Simulation summary

ordered Hf0.5Zr0.5N (Pmmn, No. 59) by DFT (r2SCAN) → average DOS within approximately ±0.2 eV of the Fermi level 0.258 states/eV per atom
ordered PbI0.25Cl1.75 (Pm, No. 6) by DFT (LDA) → polycrystalline transverse sound velocity 1.433 km s⁻¹, Debye temperature from elastic constants 162.7 K
CuCoSe2 (P3m1, No. 156) by DFT-PBEsol (remark: not the ground state) → average DOS within approximately ±0.2 eV of the Fermi level 0.905 states/eV per atom, average Fermi velocity 3.348 10⁵ m/s, spin polarisation near the Fermi level 15.01 %, largest local spin magnetic moment μ_spin 1.036 Bohr magnetons
ordered Hf0.2Ti0.8N (I4/m, No. 87), biaxially strained by -1.5% in the (100) plane by DFT-PBEsol → average DOS within approximately ±0.2 eV of the Fermi level 0.426 states/eV per atom, strain energy 9.894 meV per atom, average of the two in-plane principal stresses (tension taken as positive) -10.35 GPa
ordered NiP0.5As0.5 (Amm2, No. 38), biaxially strained by -1% in the (001) plane by DFT-PBEsol → average DOS within approximately ±0.4 eV of the Fermi level 0.531 states/eV per atom, strain energy 1.879 meV per atom, average of the two in-plane principal stresses (tension taken as positive) -2.215 GPa
ordered Hf0.25Zr0.75S2 (P-43m, No. 215) by HSE06@PBE → calculated band gap E_g 2.1 eV
WS3 (P6/mmm, No. 191), at p = 8 GPa by hybrid DFT (HSE06) → calculated band gap E_g 0.0 eV
Ga2BiSe4 (P4/nnc, No. 126) by DFT (r2SCAN) (remark: doubtful) → average electron effective mass 0.35 m_e
Pd3Au3Sn2 (Pmm2, No. 25) by SCAN → average DOS within approximately ±0.2 eV of the Fermi level 0.373 states/eV per atom
Al4TeSeS2 (P3m1) by optB88-vdW → harmonic average of the effective mass of holes over crystal directions 0.319 m_e
BiRuAl2O6 (R3, No. 146), same cell size and shape as BiRuFe2O6 by DFT-PBE → average DOS within approximately ±0.2 eV of the Fermi level 0.447 states/eV per atom, spin polarisation near the Fermi level -97.43 %, largest local spin magnetic moment μ_spin 0.757 Bohr magnetons
tetragonal SrSnO3 (I4/mcm, No. 140) by PBE0@PBE → calculated band gap E_g 4.2 eV; vs experiment: SrSnO3 (Pnma): optical gap = 4.1 eV (roughly, an indirect gap, at an unstated temperature)